## Cd2SSe (space group I41/amd), -1.5% biaxial strain in the (001) plane
r2SCAN meta-GGA results
cell volume per atom: 21.2 Å³ per atom

## Ti6Zn2AlIn3 (space group I4mm, No. 107)
r2SCAN meta-GGA results
cell volume per atom: 17.2 Å³ per atom

## Ag2ZnSiS2Te2 (space group Fmm2, No. 42)
DFT (PBEsol) results
cell volume per atom: 24.4 Å³ per atom

## Zr2SbS (space group R3m, No. 160)
MACE-MPA-0 (machine-learned potential) results
cell volume per atom: 20.6 Å³ per atom

## bismuthinite (Bi2S3)
HSE06+D3(BJ) results
cell volume per atom: 23.6 Å³ per atom
expt.: volume = 24.91 Å³/atom (diffraction)

## In3B2NP4 (space group R3m, No. 160)
HISS results
cell volume per atom: 17.3 Å³ per atom

## Cs2PbSe2O8 (space group R-3m, No. 166)
DFT (PBEsol) results
cell volume per atom: 17.7 Å³ per atom

## BeZnSi2P4 (space group I-4, No. 82)
r2SCAN meta-GGA results
cell volume per atom: 17.8 Å³ per atom

## Ag2ZrP2 (space group P-3m1, No. 164)
WC results
cell volume per atom: 18.1 Å³ per atom

## BaSrCa2S4 (space group Cmmm, No. 65)
PET-OMAD-S+D3(BJ) (machine-learned potential) results
cell volume per atom: 25.1 Å³ per atom

## TaVNi6 (space group Cmmm, No. 65)
BEEF-vdW results
cell volume per atom: 12.0 Å³ per atom

## Cs2Na2OIBr (space group I4mm, No. 107)
r2SCAN meta-GGA results
cell volume per atom: 32.8 Å³ per atom

## NaLiCdO2 (space group P3m1, No. 156)
MACE-MPA-0 (machine-learned potential) results
cell volume per atom: 12.9 Å³ per atom

## ZrZn7 (space group Fm-3m, No. 225)
HSEsol results
cell volume per atom: 15.9 Å³ per atom

## MnRh2Ga (space group Fm-3m)
DFT-LDA results
cell volume per atom: 13.0 Å³ per atom

## MoPAs (space group Cmc21, No. 36), -1.5% biaxial strain in the (001) plane
DFT-LDA results
cell volume per atom: 15.0 Å³ per atom